Within r2SCAN meta-GGA, FeCo (space group #221) is found to have a magnetic moment of 2.42 μB/atom. Experimentally, FeCo (Pm-3m) has a saturation moment per atom of 2.5 μB (0 K).
Within HSE06@PBE, ordered Mg₀.₂₅Zn₀.₇₅O (space group #38) (+2.25% [001] uniaxial strain, lateral dimensions fixed) is found to have a computed band gap of 2.91 eV. In experiments on Mg0.25Zn0.75O (alloy, P63mc), the band gap is 3.83 eV (film, optical absorption).
SnSi4C5 (space group P3m1) was studied in r2SCAN meta-GGA, where its hole mass (harmonic mean over directions) equals 0.588 m_e.
ordered Hf₀.₇₅Zr₀.₂₅O₂ (space group #25) (ε_biax = +1.5% in the (010) plane) was studied in DFT (PBEsol), where its lattice constant a equals 3.625 Å, its lattice constant b equals 7.058 Å, its lattice constant c equals 5.246 Å, its density equals 9.335 g/cm³, its mean distance to the nearest neighbour equals 2.057 Å and its shortest distance from Zr to its first shell of neighbours equals 2.053 Å.
Within DFT (PBEsol), NbMg₂ (space group #70) is found to have a formation energy of 0.48 eV/atom.
half-Heusler CoNbSb (ε_biax = +0.8% in the (001) plane) was studied in PET-OMAD-S (machine-learned potential), where its energy relative to the unstrained cell equals 1.785 meV/atom and its mean in-plane stress, positive in tension equals 2.026 GPa.
PbLa₂S₄ (space group #122) ((110) plane strained biaxially by -2.4%, remaining dimensions unchanged) was studied in DFT (PBEsol), where its hole mass (harmonic mean over directions) equals 0.740 m_e, its energy relative to the unstrained cell equals 15.88 meV/atom and its mean in-plane stress, positive in tension equals -4.742 GPa.
cubic boron antimonide was studied in DFT-LDA (remark: without LO-TO splitting), where its highest zone-center phonon equals 606 cm-1.